Computed values

Lu$_2$SiO$_5$ (space group P2$_1$/c, No. 14) | r²SCAN | G-modulus 56.9 GPa | Young's modulus E 148 GPa | Poisson ratio 0.30 | mass density 7.83 g/cc | B 105 GPa | universal anisotropic index 3.3 [experiment: Lu2SiO5 (C2/c): shear modulus 71 GPa (polycrystal, 295 K, impulse excitation), Young's modulus 176 GPa (polycrystal, 295 K, impulse excitation), Poisson's ratio 0.24 (polycrystal, 295 K, impulse excitation), density 7.4 g/cm³ (Ce-activated scintillator), bulk modulus 113 GPa (polycrystal, 295 K, impulse excitation)]
Cu$_2$TeSe$_3$ (space group Cc, No. 9) | r²SCAN | distance between the nearest copper and selenium atoms 2.39 Å | distance between the nearest tellurium and selenium atoms 2.55 Å
CsAg2IBr2 (space group P21/m) | r2SCAN+rVV10 | conduction-band density-of-states effective mass 0.40 m₀ | conduction-band effective DOS at 300 K 6.3e+18 cm^-3 | gap to the next-higher conduction band 1.57 eV | effective mass (holes) 1.7 m₀ | hole density-of-states effective mass 2.8 m₀ | effective valence band density of states (300 K) 1.2e+20 cm^-3
Ag$_3$Ni$_2$F$_7$ (space group I4/mmm, No. 139) | HSE06 | calculated band gap 3.31 eV
Ca$_6$Si$_6$O$_{17}$(OH)$_2$ xonotlite (space group P$\bar{1}$, No. 2) | r²SCAN | H-site V$_{zz}$ 4.39 ×10²¹ V/m² | asymmetry parameter η of the H EFG tensor 0.01 | magnitude of the H quadrupole coupling constant 0.303 MHz | highest pure quadrupole resonance frequency of hydrogen 0.228 MHz
K$_2$FeCr$_2$O$_8$·2H$_2$O (space group P$\bar{1}$, No. 2) | r2SCAN+U | local magnetic moment on Fe 3.45 Bohr magnetons | local magnetic moment on Cr 0.03 Bohr magnetons
MgCdPtO4 (space group Imma) | r²SCAN | heat of formation -1.53 eV atom⁻¹
LuPtAl (space group Pnma, No. 62) | r²SCAN | ⟨q$_{Bader}$⟩(Lu) 1.67 e | ⟨q$_{Bader}$⟩(Pt) -3.27 e | ⟨q$_{Bader}$⟩(Al) 1.60 e
PtCuZn (space group P3m1) | r²SCAN | V/N 13.4 Å3/atom
HfZrBiAs (space group P$\bar{6}$m2, No. 187) | r²SCAN | K$_0$ 110 GPa
LaNiTeO6 (space group C2) | HSE06 | calculated smallest direct gap 2.54 eV | calculated E$_g$ (with SOC) 2.40 eV
Li$_2$CeN$_2$ (space group P$\bar{3}$m1, No. 164) | r2SCAN shifted to the HSE06 gap | photon energy at which the direct absorption coefficient reaches 1 μm⁻¹ 2.83 eV | calculated absorption edge offset above E$_g$ 0.12 eV | photon energy at which the direct absorption coefficient reaches 10 μm⁻¹ 3.07 eV | direct absorption coefficient at 589 nm 0.00 per μm | theoretical maximum power conversion efficiency of a 0.5 μm thick solar cell from direct absorption 6.3 %
TlPbDyBr6 (space group P-31c) | r2SCAN+rVV10 | 6s orbital population per Tl atom (occupied states) 2.0 | occupied Tl 6s band centre relative to the VBM -3.42 eV | 6p orbital population per Tl atom (occupied states) 0.8 | 6s orbital population per Pb atom (occupied states) 2.0 | occupied Pb 6s band centre relative to the VBM -6.47 eV | 6p orbital population per Pb atom (occupied states) 1.3
cubic Pa₃AcRb₄O₁₂ (space group Im-3m, no. 229) | r²SCAN | heat of formation -3.02 eV atom⁻¹
Ca14Si19 (space group R-3c) | r²SCAN | ⟨V$_{Bader}$⟩(Ca) 14.6 Å³ | ⟨V$_{Bader}$⟩(Si) 28.2 Å³
Na$_4$NiI$_6$F (space group Cm, No. 8) | r2SCAN+U+rVV10 | E_above_hull 150 meV/atom | mass density 4.07 g/cc | DFT+SOC formation energy -1.151 eV atom⁻¹
MnPdCl$_6$ (space group P$\bar{3}$1m, No. 162) | r2SCAN+U+rVV10 | distance between the nearest palladium and chlorine atoms 2.34 Å | distance between the nearest manganese and chlorine atoms 2.52 Å
Sr$_2$Cu$_2$Sn (space group C2/c, No. 15) | r²SCAN | heat of formation -0.33 eV atom⁻¹
LaMg11Cu (space group C2/m) | r²SCAN | absorptive part of the interband relative permittivity at 3 eV 8.6 | absorptive part of the interband relative permittivity at 5 eV 1.7
TaNiTe$_5$ (space group Cmcm, No. 63) | r2SCAN+rVV10 | 5p orbital population per Te atom (occupied states) 4.2 | mean energy of the filled tellurium 5p states measured from the Fermi level -3.19 eV
C$_{12}$H$_8$CuI$_2$N$_2$O$_4$ (space group P2$_1$/c, No. 14) | r2SCAN+rVV10 shifted to the HSE06 gap | refractive index extrapolated to infinite wavelength 1.80 | ε$_{inf}$ 3.25 | optical constant n at 589 nm 1.85 | birefringence in the long-wavelength limit 0.302 | optical anisotropy Δn (589 nm) 0.341 | Abbe number (ν$_d$) 23
Ba2ZrSeS3 (space group Immm) | r2SCAN+rVV10 | ⟨V$_{Bader}$⟩(Ba) 28.5 Å³ | ⟨V$_{Bader}$⟩(Zr) 12.1 Å³ | ⟨V$_{Bader}$⟩(Se) 29.6 Å³ | ⟨V$_{Bader}$⟩(S) 34.4 Å³
Y$_3$Ir$_2$PdAl$_3$ (space group P$\bar{6}$2m, No. 189) | r²SCAN | volume-normalized absorption cross section of a small nanosphere in water (400–700 nm) 14 μm²/μm³ | volume-normalized absorption cross section of a small nanosphere in water (700–1350 nm) 6.1 μm²/μm³
rhombohedral UHo₃Cs₃S₈ (space group R-3m, no. 166) | r2SCAN+rVV10 shifted to the HSE06 gap (remark: 4f levels left out) | calculated absorption edge offset above E$_g$ 0.01 eV | photon energy at which the direct absorption coefficient reaches 10 μm⁻¹ 4.65 eV | direct absorption coefficient at 589 nm 0.00 per μm | theoretical maximum power conversion efficiency of a 0.5 μm thick solar cell from direct absorption 5.5 %
Ca$_4$Cu$_3$In (space group Pmm2, No. 25) | r²SCAN | Ca 3d contribution to N(E$_F$) in states per eV per Ca atom 0.50 | Cu 3d contribution to N(E$_F$) in states per eV per Cu atom 0.061 | In 5s contribution to N(E$_F$) in states per eV per In atom 0.033 | In 5p contribution to N(E$_F$) in states per eV per In atom 0.90
La$_2$MgGa$_2$ (space group P4/mbm, No. 127) | r²SCAN | ⟨V$_{Bader}$⟩(La) 26.4 Å³ | ⟨V$_{Bader}$⟩(Mg) 16.6 Å³ | ⟨V$_{Bader}$⟩(Ga) 33.0 Å³
Li3TeSe3Cl (space group R3m) | r2SCAN+rVV10 | electron effective mass m* 0.42 m₀
fergusonite PrNbO$_4$ | r2SCAN shifted to the HSE06 gap | refractive index extrapolated to infinite wavelength 2.07 | ε$_{inf}$ 4.28 | optical constant n at 589 nm 2.11 | birefringence in the long-wavelength limit 0.085 | optical anisotropy Δn (589 nm) 0.093 | Abbe number (ν$_d$) 37
CaSn$_4$Te$_5$ (space group I4/mmm, No. 139) | r2SCAN+rVV10 | K$_0$ 45 GPa
Bi(TeO$_3$)F (space group P2$_1$/m, No. 11) | HSE06 | calculated band gap 4.43 eV
Cs$_3$CaGe$_2$Br$_9$ (space group P$\bar{3}$m1, No. 164) | HSE06 | calculated smallest direct gap 2.80 eV | calculated E$_g$ (with SOC) 2.76 eV
Sc$_5$Mg$_2$Cu$_2$In (space group P4/mbm, No. 127) | r²SCAN | reflectivity at 450 nm 51 % | reflectivity at 550 nm 53 % | reflectivity at 633 nm 51 % | reflectivity at 650 nm 51 %